Simulation summary

[DFT (r2SCAN)] LiRh₃O₆ [#141] (remark: the magnetic order is undecided): highest magnetic moment on any atom = 0.36 μB, saturation magnetic polarisation J_s = 0.20 T, spin polarization ratio at the Fermi energy (absolute value) = 77 %, magnetic energy difference ΔE = E_other − E_FM (lowest-energy other order) = 3 meV per magnetic atom
[hybrid DFT (HSE06)] zinc-blende MgSe [#216]: computed electronic band gap = 3.60 eV [measured: band gap = 4.0 eV (zincblende)]
[the study of a defect (r2SCAN+rVV10, against HSE06's band edges)] Ba₃SiO [#62], La_Ba defect: defect formation energy (DFE) with E_F at the center of the band gap, under defect-favoring growth conditions = 0.30 eV
[r2SCAN+D4] HfSiTe [#164]: compression modulus = 47 GPa
[DFT (r2SCAN)] Be4GeS6 [I-42d], (110) surface: ionization potential = 6.48 eV
[DFT (r2SCAN)] TaMo₇Ge₁₆ [#139]: compression modulus = 175 GPa
[r2SCAN+rVV10 with the RPA's correction] 1T-SnSe₂, neutral V_Se defect: Se vacancy formation energy with RPA correction = 1.97 eV
[DFT (r2SCAN)] BaZn₃(NH₂)₃F₅ [#1]: density = 3.36 g/cc, formation energy with respect to competing phases = 90 meV per atom, atomisation energy per atom = 3.67 eV per atom
[hybrid DFT (HSE06)] LaBO3 [C2/c]: computed minimum direct energy gap = 6.68 eV
[r2SCAN+rVV10] CsCl-type CsI [Pm-3m]: net spin moment = 0.00 μB per atom
[r2SCAN+D4] ErCl₂ [#216] (remark: 4f moments left out): highest magnetic moment on any atom = 0.13 μB, saturation magnetic polarisation J_s = 0.00 T, spin polarization ratio at the Fermi energy (absolute value) = 0.00 %, magnetic energy difference ΔE = E_other − E_FM (lowest-energy other order) = -7 meV per magnetic atom
[r2SCAN+rVV10] (105)-oriented Li₂NbO₃ surface [#71]: surface energy = 1.07 J/m²
[r2SCAN+U] CuMn2O4 [Imma]: volume = 10.5 Å³/atom [measured: CuMn2O4 (Fd-3m): volume = 10.25 Å³/atom (diffraction)]
[DFT (r2SCAN)] (0001)-oriented MnPdTeO₆ surface [#163]: ionization potential = 6.07 eV
[r2SCAN+U] RbFeO₃ [#62]: net spin moment = 0.00 μB per atom
[DFT (r2SCAN)] Sc₄Co₇Ge [#164]: density = 6.52 g/cc, formation energy with respect to competing phases = 20 meV per atom, atomisation energy per atom = 4.78 eV per atom, total DOS at the Fermi energy = 0.82 per eV per atom
[r2SCAN+rVV10] CsC₅ [#15]: net spin moment = 0.00 μB per atom
[DFT (r2SCAN)] Cs₂GaAlSe₄ [#5]: net spin moment = 0.00 μB per atom
[DFT (r2SCAN)] Mg₃₁Zn₈GeO₄₀ [#83]: high-frequency relative permittivity = 3.59, min. optical phonon freq. (Γ point) = 81 1/cm, highest Γ-point phonon frequency including LO–TO splitting = 674 1/cm
[DFT (r2SCAN)] (01-12)-oriented Li₇AgCo₈C₃₂O₃₂ surface [#160], spin-unpolarized: surface energy = 0.17 J/m²
[DFT (r2SCAN)] Ir₃Pt₁₉Cu₂Si₁₂ [#111]: computed electronic band gap = 0.00 eV
[r2SCAN+rVV10] RbSc13Hf6S32 [P2/m]: computed electronic band gap = 1.15 eV
[DFT (r2SCAN)] PbCu₂₃GeAs₇S₃₂ [#8]: net spin moment = 0.00 μB per atom
[DFT (r2SCAN)] NiPdAl₂Si₂ [#115]: modulus of rigidity = 66 GPa, Young's modulus = 172 GPa